First-principles data

LDA predicts that CrNbO4 (I-4m2, tetragonal) (biaxial ε_∥ = +2%, (001) plane) has a magnetic moment of 0.49 μB/atom.
PBE+U predicts that CdNiO2 (R-3m, rhombohedral) (biaxial ε_∥ = +1.2%, (0001) plane) has a magnetic moment of 0.00 μB/atom.
revPBE predicts that Fe3Ni3C2 (C2, monoclinic) (uniaxially strained by -4.5% along [001]) has a magnetic moment of 0.77 μB/atom.
LDA predicts that TiVO4 (I-4m2) (+1.5% biaxial strain in the (001) plane, other dimensions held) has a magnetic moment of 0.14 μB/atom.
When unstrained GaFeO3 (orthorhombic Pc2_1n, Pna21) is measured, the saturation moment per atom is 0.09 μB (ceramic, 5 K, vibrating sample magnetometry). PBE gives GaFeO3 (R32, rhombohedral) (biaxial ε_∥ = +1.2%, (11-20) plane) (remark: not the ground state) a magnetic moment of 1.00 μB/atom.
Measurements on unstrained NiFe (alloy, Fm-3m) find a saturation moment per atom of 1.64 μB (magnetic induction). LDA predicts that L10 NiFe (biaxial ε_∥ = +1%, (001) plane) has a magnetic moment of 1.57 μB/atom.
PBE predicts that a 2D sheet of VSnSe4 (biaxial in-plane strain ε = +1.6%) (remark: doubtful) has a magnetic moment of 0.13 μB/atom.
PBE+U gives Li6Fe5NiO12 (C2/m, monoclinic) a magnetic moment of 1.08 μB/atom.
PBE predicts that NiO (Fm-3m) (remark: not the ground state) has a magnetic moment of 0.99 μB/atom.
PBEsol predicts that Mg2MnRhNi4C2 (I4/mmm) (remark: not the ground state) has a magnetic moment of 0.15 μB/atom.
PBE+rVV10L gives hexagonal FeTe (P63/mmc, hexagonal) (+1% strain along the [0001] axis, no transverse cell relaxation) a magnetic moment of 0.77 μB/atom.
PBEsol predicts that MnPd2Li (Fm-3m) has a magnetic moment of 1.12 μB/atom.